r2SCAN meta-GGA run on O3-TiNaO2 (remark: the magnetic order is undecided) finished: largest atomic moment = 0.67 μB, magnetisation = 0.00 T, size of the spin polarisation at Fermi level = 0.0 %, lead of parallel spins over the best other order = -2 meV per magnetic atom
HSE06 hybrid DFT run on rhombohedral Y3LaO6 (space group #146) finished: computed band gap = 5.73 eV
rev-vdW-DF2 run on orthorhombic GeS (space group Pnma) finished: volume = 20.6 Å³/atom; vs expt.: volume 20.48 Å³/atom (diffraction)
r2SCAN+rVV10 run on CsCl-type CsBr (space group #221) finished: computed least direct gap = 5.29 eV; vs expt.: band gap 7.3 eV (CsCl type, mostly low-temperature values)